DFT results

r2SCAN run on trigonal PbCdTeO6 (P321) finished: incompressibility = 131 GPa
r2SCAN+rVV10 run on tetragonal Cs2ZnInBi2 (P-4m2) finished: incompressibility = 20 GPa
r2SCAN run on orthorhombic Mg2ScO2(BO3) (Pbam) finished: incompressibility = 158 GPa
r2SCAN+rVV10 run on monoclinic SrIn2(P2S6)2 (P2) finished: incompressibility = 24 GPa
r2SCAN+rVV10 run on cubic Mg3ZnTe4 (P-43m) finished: incompressibility = 41 GPa
r2SCAN run on zinc-blende LiF (F-43m) finished: incompressibility = 58 GPa [experimental value: LiF (NaCl structure, Fm-3m): bulk modulus 69.58 GPa (298 K, from single-crystal elastic constants)]
r2SCAN+rVV10 run on orthorhombic BaAg2SiS4 (I222) finished: incompressibility = 52 GPa
r2SCAN+U run on cubic KNiBO3 (P2_13) finished: incompressibility = 68 GPa
r2SCAN+U run on tetragonal CrNbMo2O10 (P4/n) finished: incompressibility = 54 GPa
PBEsol run on orthorhombic Hf6ReZn5 (Cmmm) finished: incompressibility = 138 GPa
r2SCAN+rVV10 run on monoclinic SnGe2Si2 (C2) finished: incompressibility = 75 GPa
r2SCAN run on rhombohedral MgZn2AlN3 (R3m) finished: incompressibility = 158 GPa
r2SCAN run on trigonal Sr14Ni7O27 (P321) finished: incompressibility = 112 GPa
r2SCAN run on aragonite-type lead carbonate finished: incompressibility = 66 GPa [experimental value: bulk modulus 63 GPa (powder, high-pressure X-ray diffraction)]
r2SCAN run on orthorhombic NaInTe (Pnma) finished: incompressibility = 19 GPa
r2SCAN run on Bi5NiPd10Te7 (Cm) finished: incompressibility = 92 GPa